Q: What does r2SCAN give for V₂NiPtSi₂ in Pmn2₁, No. 31?
A: The shear modulus G is 103 GPa and the Young's modulus is 260 GPa.

Task: estimate the r2SCAN result for TlNiO₃ (thallium nickelate) in Pnma, No. 62.
Answer: theoretical band-gap energy 0.00 eV

Task: estimate the r²SCAN+U result for BaYNiO₄ in Pnma, No. 62.
Answer: atomic volume 13.1 Å3/atom

Q: What does r²SCAN+U give for NiAl2O5 in Pnnm?
A: The total magnetic moment per atom is 0.00 μ_B/atom.

Task: estimate the r2SCAN result for Mn₆AlSi in P4/mmm, No. 123.
Answer: shear modulus G 88 GPa and Young's modulus 213 GPa

Task: estimate the r2SCAN result for the (101̄4) surface plane of RbTiTe₂ in R3̄m, No. 166.
Answer: WF 3.41 eV

Task: estimate the r2SCAN result for HfSi₂N₄ in Cc, No. 9.
Answer: total magnetic moment per atom 0.00 μ_B/atom

Q: What does r²SCAN+rVV10 give for GaGeBi₂ in P3, No. 143?
A: The ΔHf is 0.07 eV per atom.

Task: estimate the r2SCAN result for the (101) surface plane of ScFeSi in Pnma, No. 62.
Answer: surface formation energy 1.71 J/m²

Task: estimate the r²SCAN+U result for LaNiInRuO₆ in R3, No. 146.
Answer: mass density 7.07 g/cm3 and decomposition energy ΔEd (compound minus competing phases) 83 meV/atom

Task: estimate the r2SCAN result for In₂W₂O₅ in Pbca, No. 61.
Answer: mass density 8.45 g/cm3, decomposition energy ΔEd (compound minus competing phases) 27 meV/atom, energy of cohesion 5.60 eV per atom and DOS at EF 0.20 per eV per atom

Q: What does r²SCAN+rVV10 give for VNi₃P₃ in P2₁/m, No. 11?
A: The theoretical band-gap energy is 0.00 eV.

Q: What does PBEsol give for ScCoPd₂ in P4/mmm, No. 123?
A: The compression modulus is 164 GPa.

Task: estimate the r2SCAN result for Ba₃WP₄ in Pnma, No. 62.
Answer: total magnetic moment per atom 0.00 μ_B/atom

Q: What does r²SCAN+rVV10 give for HoOCl (holmium oxychloride) in P4/ncc, No. 130?
A: The atomic volume is 19.5 Å3/atom.
When HoOCl (P4/nmm) is measured, the volume is 16.68 Å³/atom (diffraction).

Task: estimate the r2SCAN result for BaGa₂MoS₆ in P2₁, No. 4.
Answer: atomic volume 25.2 Å3/atom